TM gives tetragonal FeCo2PdN in P4/mmm an energy of formation of -0.08 eV/atom.
DFT (LDA) gives orthorhombic Lu3C in Immm an energy of formation of -0.20 eV/atom.
hybrid DFT (HSE06) gives tetragonal CuAlSe2 in P42/m a lowest optical phonon at the zone centre (negative if imaginary) of 55.31 cm⁻¹.
hybrid DFT (HSE06) predicts that monoclinic K2Na2GeO4 in C2/m has a density of 3.312 g/cm³, a mean distance to the nearest neighbour of 2.127 Å, a lattice constant a of 12.22 Å, a lattice constant b of 3.261 Å, a lattice constant c of 8.392 Å and a β of the conventional cell of 128.6 °.
Experimentally, unstrained BeTe (zinc blende, F-43m) has a band gap of 2.8 eV (300 K, indirect, optical reflection). TM gives zinc-blende BeTe (uniaxial strain ε = -1.5% along [001]) a calculated band gap of 1.75 eV.
r2SCAN+D3(BJ)-ATM gives Li2HgSiS3Se in Cm a volume of 21.0 Å³/atom.
r2SCAN+rVV10+SOC gives orthorhombic Sr3PbO4 in Amm2 a volume of 17.2 Å³/atom.
Experimentally, CoPt3 (Pm-3m) has a = 3.84 Å (L1_2). DFT (r2SCAN) predicts that L12 CoPt3 has a lattice constant a of 3.871 Å, a density of 18.45 g/cm³, a mean distance to the nearest neighbour of 2.737 Å, a shortest distance from Co to its first shell of neighbours of 2.737 Å and a longest distance from Co to its first shell of neighbours of 2.737 Å.
optB88-vdW gives HfTaNbC2 in Imm2 (+2% biaxial strain in the (001) plane) a density of states within about 0.2 eV of the Fermi level of 0.344 states/eV per atom.
DFT-PBEsol predicts that cubic VCoSi in F-43m (ε_biax = +2.4% in the (001) plane) (remark: without LO-TO splitting) has a top optical phonon of 376 cm-1.
DFT (r2SCAN) predicts that orthorhombic BaCaCdS3 in Cmcm has a calculated smallest direct gap of 2.848 eV.
DFT (r2SCAN) gives Rb2NaTeH in P4/mmm a hole mass (harmonic mean over directions) of 0.727 m_e.
MVS predicts that tetragonal AgPbTeF in P4/nmm has a mean electron mass of 0.29 m_e.
DFT-PBEsol gives rhombohedral ordered CdS0.6Se0.4 in R-3m a volume of 20.7 Å³/atom.
Experiment gives unstrained VRu (Pm-3m) a volume of 13.50 Å³/atom (diffraction). SevenNet-l3i5 (machine-learned potential) gives CsCl-type VRu (ε_biax = +1.5% in the (110) plane) a volume of 13.8 Å³/atom.
hybrid DFT (HSE06) gives cubic ScZr3C in Pm-3m (fixed ScZr3O cell) a lowest optical phonon at the zone centre (negative if imaginary) of 115.1 cm⁻¹.
DFT-PBEsol gives GeSnO3 in R-3c (remark: without LO-TO splitting) a top optical phonon of 699 cm-1.
DFT (r2SCAN) gives cubic ReRhCoSi in F-43m a calculated band gap of 0.00 eV.
HSE06+D3 predicts that ScI3 in R-3 has a calculated band gap of 3.21 eV.
DFT (r2SCAN) predicts that tetragonal MgRh2NiC in P4/mmm (ε_biax = -0.8% in the (110) plane) has a volume of 12.2 Å³/atom.
r2SCAN0 gives PbZn2HgS4 in I-42m a calculated band gap of 3.05 eV.
HISS gives tetragonal CuPt in P4/mmm a calculated band gap of 0.00 eV.
DFT-PBEsol gives tetragonal BaMgPF in P4/nmm a volume of 21.5 Å³/atom.
HSE12 predicts that orthorhombic Fe6CoNi2Si3 in Imm2 has a density of states within about 0.4 eV of the Fermi level of 0.251 states/eV per atom, a spin polarisation near the Fermi level of -1.48 % and a largest spin moment on one atom of 3.214 μB.